Simulation summary

Q: What does DFT (PBEsol) give for In2Al4As5Sb [P3m1, no. 156] ((0001) plane strained biaxially by +1%, remaining dimensions unchanged)?
A: The mean electron mass is 0.06 m_e.

Q: What does PET-MAD-S 1.6 (machine-learned potential) give for Y2Sb [P4/nmm, no. 129]?
A: The bulk modulus is 59 GPa.

Q: What does r2SCAN meta-GGA give for PtCu5Co4 [P3m1, no. 156]?
A: The density of states within about 0.2 eV of the Fermi level is 0.592 states/eV per atom, the spin polarisation near the Fermi level is -49.21 % and the largest spin moment on one atom is 1.901 μB.

In experiments on BaGe2 (I41/amd), the volume is 27.76 Å³/atom (diffraction).
Task: estimate the DFT-LDA result for BaGe2 [P6/mmm].
Answer: volume 26.6 Å³/atom